Benchmark for BaHgGeSe4 (Ama2)

Band gap: calculated: r2SCAN+rVV10 1.55 eV; LDA 1.24 eV; PBEsol 1.27 eV; PBE 1.35 eV; LAK 1.82 eV; HSE06 2.12 eV; r2SCAN 1.64 eV; HSE06@PBE 2.22 eV | measured: 2.49 eV (powder)
Volume: calculated: PET-MAD-S 1.6 (machine-learned potential) 30.74 Å³/atom; r2SCAN 30.73 Å³/atom; PBE 31.51 Å³/atom; r2SCAN+rVV10 29.88 Å³/atom | measured: 29.65 Å³/atom (153 K, diffraction)
Density: calculated: PBE 5.47 g/cm³; r2SCAN+rVV10 5.77 g/cm³; r2SCAN 5.609 g/cm³ | measured: 5.812 g/cm³ (orthorhombic, 153 K, X-ray density)